DFT results

## PbCd3Se2Te2 [#38]
DD-RSH-CAM results
calculated direct band gap: 2.221 eV

## alpha-Si3N4, applied [0001]–[11-20] shear of +6.75%
CAM-B3LYP results
calculated direct band gap: 9.339 eV
observed: unstrained Si3N4 (P31c): optical gap 5.6 eV (powder, diffuse reflectance edge)

## rocksalt CdSe, under biaxial strain of +1% in the (001) plane
HSE06 hybrid DFT results
remark: doubtful
calculated direct band gap: 1.881 eV
observed: unstrained CdSe (hexagonal, P63mc): band gap 1.8 eV

## MgZnSn2As4 [#82], (100) biaxial strain, ε∥ = +2%, ε⊥ = 0
r²SCAN+D3(BJ)-ATM results
calculated direct band gap: 0.454 eV

## SnGe7Si4 [#1], (001) biaxial strain, ε∥ = +1.6%, ε⊥ = 0
HSE06 hybrid DFT results
calculated direct band gap: 0.632 eV

## LaLuCu2O2Se2 [#99], under biaxial strain of +2% in the (100) plane
DFT (PBEsol) results
calculated direct band gap: 0.852 eV

## InAl2NAs2 [P3m1]
r²SCANh results
remark: doubtful: the k-mesh, or the interpolation on it, may be too coarse
calculated direct band gap: 0.215 eV

## Tl2In3P3S3 [#6]
HSE06 hybrid DFT results
calculated direct band gap: 1.190 eV